DFT results

[hybrid DFT (HSE06)] Ca4Bi2O (space group I4/mmm), +3% biaxial strain in the (100) plane: mean atomic volume = 27.8 Å^3/atom
[PET-OMat-S (machine-learned potential)] Cr3Pd4 (space group I4/mmm): mean atomic volume = 13.8 Å^3/atom
[DFT (r2SCAN)] W5MoN6 (tungsten molybdenum nitride) (space group #156), -1% biaxial strain in the (0001) plane: mean atomic volume = 11.5 Å^3/atom
[MACE-MPA-0 (machine-learned potential)] Pb4STe3 (space group R3m): mean atomic volume = 35.0 Å^3/atom
[r²SCAN+D3(BJ)-ATM] CdZr3N (cadmium zirconium nitride) (space group #63): mean atomic volume = 18.2 Å^3/atom
[DFT (r2SCAN)] Pd-In compound PdIn2 (space group #140): mean atomic volume = 20.5 Å^3/atom
[DFT-PBEsol] Cr-Ga compound Cr2Ga (space group #140): mean atomic volume = 12.7 Å^3/atom
[PET-OMat-S (machine-learned potential)] V2CuAl2Ga (space group I4/mmm): mean atomic volume = 14.0 Å^3/atom
[DFT (r2SCAN)] Au-Cu-In compound Au2CuIn (space group #119): mean atomic volume = 16.9 Å^3/atom
[r²SCAN+SOC] Nb-W-Al compound NbW2Al (space group #141): mean atomic volume = 16.1 Å^3/atom
[hybrid DFT (HSE06)] K2Ga2As3 (potassium gallium arsenide) (space group #14), +1.5% uniaxial strain along [100]: mean atomic volume = 26.7 Å^3/atom; vs experimental value: unstrained K2Ga2As3 (P21/c): volume 25.95 Å³/atom (diffraction)
[SevenNet-0 (machine-learned potential)] GaAl4NAs4 (space group Imm2): mean atomic volume = 20.6 Å^3/atom
[MACE-MPA-0 (machine-learned potential)] Hf4Ag3AuCu16 (space group P-43m), at 3 GPa: mean atomic volume = 13.8 Å^3/atom
[DFT-PBEsol] Fe3N (iron nitride) (space group #187): mean atomic volume = 9.0 Å^3/atom; vs experimental value: Fe3N (P6322): volume 10.58 Å³/atom (diffraction)
[r²SCAN+D3(BJ)] Ta2Pt3S6Se4 (space group #156): mean atomic volume = 20.3 Å^3/atom
[SevenNet-0 (machine-learned potential)] RbAgC2 (rubidium silver carbide) (space group #131): mean atomic volume = 27.8 Å^3/atom